* CuFe in R-3m: DFT-PBEsol D(E) averaged from about 0.2 eV below to about 0.2 eV above EF 0.885 states/eV per atom, average vF 3.755 10⁵ m/s, spin polarisation of the electronic states near the Fermi level -38.43 %, maximum atom-resolved spin moment 2.220 μ_B [lab value: Fe0.5Cu0.5 (alloy, Fm-3m): ordered moment = 2.35 μB (for Fe, low-temperature saturation magnetization)]
* cubic thallous chloride in Fm-3m: rSCAN Poisson's ratio (Voigt–Reuss–Hill average) 0.365, longitudinal wave velocity of the polycrystalline aggregate 2.289 km/s, isotropic aggregate VS 1.055 km/s, elastic-constant Debye temperature TD 110.5 K [lab value: TlCl (CsCl type, Pm-3m): Poisson's ratio = 0.324 (298 K, Hill average from single-crystal constants, ultrasonic pulse), longitudinal speed of sound = 2.276 km/s (300 K, Hill average from single-crystal constants, ultrasonic pulse), transverse speed of sound = 1.159 km/s (298 K, Hill average from single-crystal constants, ultrasonic pulse); TlCl (Pm-3m): Debye temperature = 125 K (from elastic constants)]
* tetragonal Pb4AuPd in I422, -2.4% (001) biaxial strain: DFT-PBE D(E) averaged from about 0.2 eV below to about 0.2 eV above EF 0.438 states/eV per atom, average in-plane stress (σxx + σyy)/2 (tensile > 0) -1.623 GPa
* trigonal PbSi11 in P3m1: DFT-PBEsol (remark: doubtful) D(E) averaged from about 0.4 eV below to about 0.4 eV above EF 0.114 states/eV per atom